formula; symmetry; case; functional; remark; work function [eV]; experiment
Ti2CN; R-3m; (11-20) surface, 4.5 Å film; DFT (PBEsol); -; 3.87; -
Hf₂CN(010) surface; #59; 9.2 Å thin film; DFT (PBEsol); -; 2.92; -
Hf2PtCu; P4/mmm; (110) surface, 9.4 Å film; optB88-vdW; -; 4.30; -
Al(110) surface; -; 5.7 Å thin film; r2SCAN meta-GGA; -; 4.15; work function = 4.23 eV (single crystal, (110) face, recommended from several methods)
Ni₃AuIn₂(100) surface; #107; 7.8 Å thin film; DFT (PBEsol); -; 4.53; -
WC-type NbN(11-20) surface; -; 4.4 Å thin film; DFT (PBE); -; 3.82; NbN (phase not stated): work function = 3.92 eV
WGeSi; -; (100) film, about 8 Å thick; DFT-LDA; -; 5.06; -
Ti₂CoNiSi₂(100) surface; #31; 3.7 Å thin film; DFT (PBE); -; 4.53; -
C40 CrSi₂(0001) surface; #180; 4.2 Å thin film; LAK; doubtful; 4.29; CrSi2 (P6222): work function = 3.7 eV
YBr; #164; sheet, 1-layer slab; r²SCAN+SOC; -; 4.51; -
NiAl; R-3m; (11-20) surface, 5.5 Å film; r2SCAN meta-GGA; -; 4.33; NiAl (CsCl structure (B2), Pm-3m): work function = 4.81 eV ((110) face, photoemission low-energy cutoff)
SbScSe₂Te; #160; sheet, 3L; DFT-LDA; doubtful; 3.94; -